Simulation summary

* orthorhombic magnesium lead titanium oxide MgPbTi₂O₆ [Pmm2]: MACE-MPA-0 (machine-learned potential) (remark: without LO-TO splitting) highest zone-center phonon frequency 808 cm-1
* Ag2SbAlSe4 [I-4]: PET-OMat-S (machine-learned potential) (remark: without LO-TO splitting) highest zone-center phonon frequency 313 cm-1
* tetragonal SrCuSeF [P4/nmm]: PBEsol (remark: doubtful: two programs disagree under PBEsol; without LO-TO splitting) highest zone-center phonon frequency 302 cm-1
* tetragonal intermetallic Ag₃Zn [I4/mmm]: PBEsol (remark: without LO-TO splitting) highest zone-center phonon frequency 178 cm-1
* orthorhombic Ca₃BrCl₅ [Amm2]: PBEsol (remark: without LO-TO splitting) highest zone-center phonon frequency 232 cm-1
* monoclinic BiSBr [P2₁/m], +0.8% biaxial strain parallel to (100): r²SCAN+D3(BJ) (remark: without LO-TO splitting) highest zone-center phonon frequency 271 cm-1; vs measured: BiSBr (Pnma): highest zone-centre phonon = 287 cm⁻¹ (at room temperature, by Raman spectroscopy, on crystals)
* rhombohedral Cd₃ZnSTe₃ [R3m], +1.5% biaxial strain parallel to (112̄0): r²SCAN (remark: without LO-TO splitting) highest zone-center phonon frequency 261 cm-1
* wurtzite SiGe [P63mc], at 1 GPa: GFN1-xTB (tight binding) (remark: without LO-TO splitting) highest zone-center phonon frequency 341 cm-1; vs measured: Si0.5Ge0.5 (diamond-type random alloy, Fd-3m): highest zone-centre phonon = 490 cm⁻¹ (film, 300 K, Raman scattering)
* trigonal SnB₂O₃H₂ [P31m]: r²SCAN+rVV10 (remark: without LO-TO splitting) highest zone-center phonon frequency 2291 cm-1
* BaGeF6 [R-3m]: PBEsol (remark: without LO-TO splitting) highest zone-center phonon frequency 600 cm-1
* RbCl2F [P4/mmm], +0.5% uniaxial strain along [100]: LDA (remark: without LO-TO splitting) highest zone-center phonon frequency 452 cm-1
* tetragonal CuGeP₂ [I4̄2d]: HSE06 (remark: without LO-TO splitting) highest zone-center phonon frequency 368 cm-1
* cubic intermetallic SrCaAlGa [F4̄3m]: LDA (remark: without LO-TO splitting) highest zone-center phonon frequency 200 cm-1
* BaAuO4 [P-1]: PBEsol (remark: doubtful: it relaxed to a cell whose proportions differ from the given one's by over 8%; without LO-TO splitting) highest zone-center phonon frequency 1152 cm-1
* orthorhombic intermetallic Hf₃Zr [Cmmm]: PET-OMat-S (machine-learned potential) (remark: without LO-TO splitting) highest zone-center phonon frequency 136 cm-1
* orthorhombic magnesium cadmium zinc selenide MgCd₂Zn₃Se₆ [Pmm2]: r²SCAN (remark: without LO-TO splitting) highest zone-center phonon frequency 328 cm-1